| Crystal | Symmetry | Case | Method | Remark | Magnetization M [μ_B/atom] | measured |
|---|---|---|---|---|---|---|
| Co5Mo3 | P4/mmm | - | DFT-r2SCAN | not the ground state | 0.86 | - |
| InFeTiO5 | P-1 | - | DFT-r2SCAN | - | 0.00 | - |
| Ru2IrCo3Ni2 | Pmmm, no. 47 | +1.5% biaxial strain in the (001) plane, other dimensions held | OFR2 | - | 0.82 | - |
| VTe2 | R3m, no. 160 | at 0.5 GPa | rev-vdW-DF2 | - | 0.27 | - |
| Ir7Ni3 | C2/m | - | DFT-r2SCAN | doubtful | 0.44 | - |
| Y3CoZn2 | P4/mmm, no. 123 | at 2 GPa | WC | - | 0.07 | - |
| MgVBr6 | R-3, no. 148 | -3% biaxial strain in the (0001) plane | DFT-r2SCAN | - | 0.12 | - |
| Heusler Co2MnGa | Fm-3m | +3.6% biaxial strain in the (001) plane, other dimensions held | DFT-PBEsol | - | 1.04 | unstrained Co2MnGa (L21 full Heusler (Cu2MnAl type), Fm-3m): saturation moment per atom = 1.012 μB (magnetometry) |
| Mn5Ga2Ge | I-4m2, no. 119 | +1% biaxial strain in the (001) plane | DFT-r2SCAN | not the ground state | 0.00 | - |
| Cs2VF2I4 | I4/mmm, no. 139 | - | DFT-PBEsol | - | 0.11 | - |
| Mn2ZnAu3 | Cmmm, no. 65 | - | MGGAC | - | 0.00 | - |
| GaMnIr2 | P4/mmm | - | PBEsol+SOC | - | 1.00 | - |
| rutile VO2 | P42/mnm | -3% uniaxial strain along [110] | DFT-r2SCAN | - | 0.33 | - |
| PdCo3 | P63/mmc, no. 194 | spins 120° order | DFT-r2SCAN | - | 0.00 | - |
| VGaO3 | P63/mmc, no. 194 | - | DFT-HSE06 | - | 0.40 | - |
| Fe3CoPd2Ni6 | P4mm, no. 99 | +0.5% biaxial strain in the (110) plane | DFT-HSE06 | - | 1.45 | - |
| CrRh4 | I4/m, no. 87 | - | DFT-r2SCAN | - | 0.35 | - |
| IrCo2Cu2Al | Imm2, no. 44 | at 12 GPa | DFT (LDA) | - | 0.32 | - |
| DyInCu3Au | Cm, no. 8 | on the lattice of DyAgCu3Au | DFT-PBEsol | - | 0.81 | - |
| Rb2MgMnF6 | Fm-3m, no. 225 | spins alternating (111) planes | DFT-r2SCAN | - | 0.00 | - |
| LaMn2GeSi | I4mm, no. 107 | +1.5% biaxial strain in the (001) plane | DFT-PBEsol | - | 0.71 | - |
| Fe6O | P-31m, no. 162 | - | TM | - | 2.35 | - |
| EuCa6 | R-3, no. 148 | -1.2% biaxial strain in the (0001) plane | DFT-HSE06 | - | 1.19 | - |
| PtNi8 | I4/mmm, no. 139 | spins ferromagnetic | N12 | - | 0.55 | - |
| TiFePd2 | I4/mmm | - | r²SCAN-L | - | 0.59 | - |
| CmO2 | Fm-3m | -0.5% biaxial strain in the (111) plane | DFT-HSE06 | - | 2.00 | - |
| Mg2MnCl6 | C2/m, no. 12 | spins alternating (010) planes | rev-vdW-DF2 | - | 0.00 | - |
| Sr4TlV3O12 | I4/mmm, no. 139 | - | PBE+U | - | 0.10 | - |
| Ta2ReS4Se2 | P3m1, no. 156 | - | optB88-vdW | - | 0.03 | - |
| NiGeO3 | R32, no. 155 | - | DFT-r2SCAN | - | 0.40 | - |
| NbMoCo10 | R-3, no. 148 | - | r²SCAN-L | - | 0.94 | - |
| InGaTi5Sb7 | R3m, no. 160 | - | DFT-r2SCAN | - | 0.19 | - |